Computed values

| Crystal | Symmetry | System | Theory | Remark | Result | lab value |
|---|---|---|---|---|---|---|
| orthorhombic MnCoSn | Cmcm | - | r²SCAN | - | magnetic moment 0.00 μB per atom | MnCoSn (Ni2In type, P63/mmc): saturation moment per atom = 0.7 μB |
| tetragonal NiSc₄N₄H | I4/mmm | - | r²SCAN | - | formation energy -1.66 eV per atom | - |
| orthorhombic FeCoB₂ | Pmc2₁ | - | GGA-PBEsol | - | formation energy -0.44 eV per atom | - |
| trigonal Na₂Cd₃SnO₆ | P3₁12 | - | r²SCAN | - | shear modulus 55 GPa; Young's modulus 142 GPa | - |
| tetragonal Zr₆RuOs₂ | I4/mcm | (101) facet | r²SCAN | - | work function 3.52 eV | - |
| trigonal Zr₄WGe₃ | P3̄1m | spin-orbit: if heavy | the bands' velocities (r²SCAN, with PBEsol's spin-orbit correction) | - | plasma energy in r2SCAN, with any correction for spin-orbit coupling 1.87 eV | - |
| KCd2AlTe4 | I-42m | - | r²SCAN | - | electronic permittivity by r2SCAN 7.29 | - |
| tetragonal Ba₄Al₆WO₁₆ | I4̄m2 | - | HSE | - | computed least direct gap 5.57 eV; computed band gap with spin-orbit coupling 5.57 eV | - |
| triclinic Rb₂Si₄O₉ | P1̄ | - | r²SCAN | - | shear modulus 14 GPa; Young's modulus 34 GPa | Rb2Si4O9 (amorphous): shear modulus = 18.2 GPa |
| orthorhombic Ga₄Al₄P₆S₃ | Cmc2₁ | - | r²SCANh | - | computed band gap 2.89 eV | - |
| hexagonal CaGa₂N₂ | P6̄m2 | - | HSE | - | computed least direct gap 2.18 eV; computed band gap with spin-orbit coupling 2.18 eV | - |
| orthorhombic K₄LiAlO₄ | I222 | temperature: 300 | Boltzmann equation in PET-MAD, on a structure that the potential relaxed and DFT didn't | - | mean width of the phonons, as a share of their frequency, at 300 K by the Boltzmann equation in a learned potential 8.60 % | - |
| Si2Te3 | C2 | - | r²SCAN | - | bulk modulus 12 GPa | - |
| AgZn2GaSe4 | I-42m | - | HSE | - | computed least direct gap 1.84 eV | - |
| monoclinic MgCo₂(AsO₄)₂ | C2/m | - | r²SCAN+U | - | shear modulus 69 GPa; Young's modulus 179 GPa | - |
| Mn4FeGe3 | P-31m | - | r²SCAN | - | largest atomic moment 3.45 μB; magnetisation 1.58 T; size of the spin polarisation at Fermi level 15 %; lead of parallel spins over the best other order 90 meV per magnetic atom | Mn0.8Fe0.2Ge0.6 (alloy, P63/mcm): saturation moment per atom = 1.469 μB (saturation moment per metal atom) |
| chalcopyrite-type BeSiP₂ | - | (110) facet | r²SCAN+rVV10 | - | ionization energy 5.85 eV | - |
| LiSc2O3 | Cmmm | - | linear response in r²SCAN | - | electron-phonon coupling λ 0.46 | - |
| triclinic Ga₃Al₅O₁₂ | P1 | - | HSE | - | formation energy -2.70 eV per atom | - |
| cubic Ba₂VWO₆ | Fm3̄m | temperature: 300 | r²SCAN+U | - | share of the heat-carrying phonons' scattering that is by four-phonon collisions at 300 K by the Boltzmann equation in r2SCAN+U 5.0 %; free path beyond which half of the heat is carried at 300 K by the Boltzmann equation in r2SCAN+U 50.3 nm | - |
| orthorhombic Ge₂ON₂ | Cmc2₁ | temperature: 300 | HSE | - | lattice thermal conductivity in its best direction at 300 K by the Boltzmann equation in HSE06 50.65 W/(m K); mean lattice thermal conductivity with one isotope of each element at 300 K by the Boltzmann equation in HSE06 45.11 W/(m K); share of the heat-carrying phonons' scattering that is by four-phonon collisions at 300 K by the Boltzmann equation in HSE06 8.0 %; free path beyond which half of the heat is carried at 300 K by the Boltzmann equation in HSE06 243.2 nm; lattice thermal conductivity along a at 300 K by the Boltzmann equation in HSE06 31.92 W/(m K); lattice thermal conductivity along b at 300 K by the Boltzmann equation in HSE06 46.29 W/(m K) | - |
| orthorhombic Al₂S₃ | Imm2 | temperature: 300 | r²SCAN | - | lattice thermal conductivity in its best direction at 300 K by the Boltzmann equation in r2SCAN 28.66 W/(m K); mean lattice thermal conductivity with one isotope of each element at 300 K by the Boltzmann equation in r2SCAN 18.63 W/(m K); share of the heat-carrying phonons' scattering that is by four-phonon collisions at 300 K by the Boltzmann equation in r2SCAN 12.6 %; free path beyond which half of the heat is carried at 300 K by the Boltzmann equation in r2SCAN 58.2 nm; lattice thermal conductivity along a at 300 K by the Boltzmann equation in r2SCAN 28.66 W/(m K); lattice thermal conductivity along b at 300 K by the Boltzmann equation in r2SCAN 14.54 W/(m K) | - |
| Li14Mg4Cd2ZnSi7Te28 | Cm | - | r²SCAN | - | formation energy -0.70 eV per atom | - |
| Hf6Se2S | P-3m1 | - | r²SCAN | - | density 11.47 g/cm³; energy above competing phases 16 meV/atom; cohesive energy 6.18 eV/atom; states at Fermi level 0.39 per eV per atom | - |
| monoclinic CaWO₄ | P2/c | - | r²SCAN | - | formation energy -2.84 eV per atom | CaWO4 (tetragonal, I41/a): formation enthalpy = -1641 kJ/mol |
| monoclinic BaPd₅Sb₄ | C2/m | (112̄) facet | r²SCAN | - | surface energy 0.53 J/m² | - |
| CuCdZnAlTe4 | I-4 | - | an optimally tuned hybrid (PBE-based) | - | tuned share of exact exchange at short range 34.3 %; spread of the Wannier function that it's tuned on 3.37 Å² | - |
| orthorhombic VCr₂C₂ | Cmcm | - | r²SCAN | - | magnetic moment 0.00 μB per atom | - |
| triclinic MnZnP₇ | P1 | - | r²SCAN | without LO-TO splitting | highest zone-center phonon 471 cm⁻¹ | - |
| cubic RhIrIn₂ | Fm3̄m | - | r²SCAN+rVV10 | - | density 13.27 g/cm³; energy above competing phases 39 meV/atom; cohesive energy 5.02 eV/atom; states at Fermi level 0.56 per eV per atom | - |
| hexagonal SrBe₃O₄ | P6̄2c | - | r²SCAN | - | bulk modulus 148 GPa | - |
| TiW | Fd-3m | - | GGA-PBEsol | - | shear modulus 66 GPa; Young's modulus 179 GPa | - |